In the lab, Si3N4 (P63/m) shows a volume of 10.40 Å³/atom (295 K, diffraction). We ran PW91 on beta-Si3N4 (P63/m) (started as P63) and found that its atomic volume is 10.7 A^3/atom.